Calculated properties

Experimentally, Ga3Ti (I4/mmm) has a volume of 15.75 Å³/atom (diffraction). We ran r2SCAN meta-GGA on D022-Ga₃Ti and found that its V/N is 15.4 A^3/atom. When orthorhombic CdCsRbSnTe₄ [I222, No. 23] is calculated with r²SCAN+rVV10, the magnetization M is 0.00 μB/atom.